How well do first-principles methods describe FeAl (Pm-3m)?

Band gap. Calculations give 0.00 eV with LAK, 0.00 eV with DFT-PBE, 0.00 eV with DFT-HSE06, 0.00 eV with DFT-r2SCAN, 0.00 eV with DFT (LDA), 0.00 eV with GW (G0W0@PBEsol), 0.00 eV with MS2, 0.00 eV with PBEsol+SOC, 0.00 eV with r²SCAN+rVV10, 0.00 eV with OFR2, 0.00 eV with LDA (VWN), 0.00 eV with AM05, 0.00 eV with DFT-PBEsol and 0.00 eV with MS-B86bl. Experiment gives 0 eV (metallic, no gap).